Calculated properties

According to DFT-PBE, O2Si [P6322] (+0.75% biaxial strain in the (11-20) plane) (remark: doubtful) has a hole mass (harmonic mean over directions) of 1.736 m_e.
According to r²SCAN+rVV10, CO4Sn [Cc] (remark: doubtful) has a hole mass (harmonic mean over directions) of 5.359 m_e.
At the GLLB-SC level, Al3B5N8 [Cm] (+1% uniaxial strain along [100]) (remark: doubtful) shows a hole mass (harmonic mean over directions) of 0.725 m_e.
At the DFT (r2SCAN) level, ordered In0.5Ga0.5P [Cm] (at 1 GPa) shows a hole mass (harmonic mean over directions) of 0.214 m_e.
According to DFT (r2SCAN), CaHMgN [C2] has a hole mass (harmonic mean over directions) of 1.178 m_e and an energy relative to the I-4m2 order of -92.25 meV/atom.
According to DFT (LDA), LaS3Y [P3m1] has a hole mass (harmonic mean over directions) of 0.405 m_e, a shear modulus (Hill average) of 20.40 GPa, a Young's modulus (Hill average) of 55.96 GPa, an elastic constant C11 of 110.6 GPa and an elastic constant C12 of 75.76 GPa.
At the DFT (LDA) level, ordered MoSe1.5Te0.5 [Imm2] (+3% biaxial strain in the (010) plane, other dimensions held) (remark: doubtful: the gap is so narrow that the bands may be inverted) shows a hole mass (harmonic mean over directions) of 0.925 m_e.
At the rev-vdW-DF2 level, ordered ZrS1.5Se0.5 [P3m1] shows a hole mass (harmonic mean over directions) of 0.305 m_e.
At the DFT (r2SCAN) level, InGa2Sb2As [P3m1] (at 6 GPa) shows a hole mass (harmonic mean over directions) of 0.107 m_e.
According to DFT-PBE, ordered Mg0.25Zn0.75Se [Pm] has a hole mass (harmonic mean over directions) of 0.311 m_e.
According to DFT-PBE, LiBiTi2O6 [Pmm2] (+2.4% uniaxial strain along [100]) (remark: doubtful) has a hole mass (harmonic mean over directions) of 1.397 m_e.
According to DFT-PBEsol, rhombohedral KNbO3 [R3m] (+2% biaxial strain in the (0001) plane, other dimensions held) (remark: doubtful) has a hole mass (harmonic mean over directions) of 1.605 m_e.
At the rev-vdW-DF2 level, Cd2S3SeZn2 [P3m1] shows a hole mass (harmonic mean over directions) of 0.297 m_e.
At the r²SCAN+rVV10 level, O6Pb2SnTi [P4/mmm] shows a hole mass (harmonic mean over directions) of 0.510 m_e.
At the DFT (r2SCAN) level, AlB2Ga3N6 [Cm] (remark: doubtful) shows a hole mass (harmonic mean over directions) of 0.733 m_e.
At the DFT-PBE level, O2Zr [Pbcn] shows a hole mass (harmonic mean over directions) of 2.424 m_e.
According to DFT-PBE, AgBrINa [R3m] has a hole mass (harmonic mean over directions) of 0.875 m_e.
According to r²SCAN+rVV10, ordered TlBr0.5Cl0.5 [P4/mmm] (remark: doubtful) has a hole mass (harmonic mean over directions) of 0.354 m_e.
At the DFT-PBE level, B5P4Sb [Imm2] shows a hole mass (harmonic mean over directions) of 0.353 m_e.
According to DFT-PBE, orthorhombic LaO4Ta (remark: doubtful) has a hole mass (harmonic mean over directions) of 2.761 m_e.
According to DFT-PBE, M'-LuO4Ta has a hole mass (harmonic mean over directions) of 1.967 m_e.
At the DFT-PBE level, Cs2Pb2Cl3IBr2 [Pmm2] shows a hole mass (harmonic mean over directions) of 0.183 m_e.
At the DFT-PBE level, AlGa2InO6 [Cm] (at 12 GPa) (remark: doubtful) shows a hole mass (harmonic mean over directions) of 3.073 m_e.
At the revPBE level, zinc-blende SZn [F-43m] (+2.4% biaxial strain in the (001) plane) shows a hole mass (harmonic mean over directions) of 0.376 m_e. In the lab, unstrained SZn (zincblende, F-43m) shows a hole mass of 0.59 m_e (300 K).
At the GFN1-xTB (tight binding) level, 2H-Se2W shows a hole mass (harmonic mean over directions) of 0.770 m_e. Experimentally, Se2W (monolayer, P63/mmc) has a hole mass of 0.45 m_e (monolayer, temperature dependence of Shubnikov-de Haas oscillation amplitude).
According to PBE+D3(BJ), SnGe5N8 [R-3m] (-2.4% biaxial strain in the (11-20) plane) has a hole mass (harmonic mean over directions) of 0.974 m_e.
At the DFT-PBE level, NbO4Sc [I-4m2] shows a hole mass (harmonic mean over directions) of 1.786 m_e.
According to revTPSS, Na2TaNbO6 [P4/mmm] (-4.5% uniaxial strain along [100]) (remark: doubtful) has a hole mass (harmonic mean over directions) of 1.579 m_e.
According to mBJ, SeTe2Zn3 [I-4m2] (+2.4% uniaxial strain along [001]) has a hole mass (harmonic mean over directions) of 0.329 m_e.
According to DFT (LDA), SnSiO4 [Pc] (+2% biaxial strain in the (001) plane, other dimensions held) (remark: doubtful) has a hole mass (harmonic mean over directions) of 4.262 m_e.
According to DFT-PBE, Al4CdO8Sn [F-43m] (remark: doubtful) has a hole mass (harmonic mean over directions) of 1.298 m_e.
At the DFT-PBEsol level, monoclinic BLiO2 (-0.5% biaxial strain in the (001) plane) (remark: doubtful) shows a hole mass (harmonic mean over directions) of 2.099 m_e.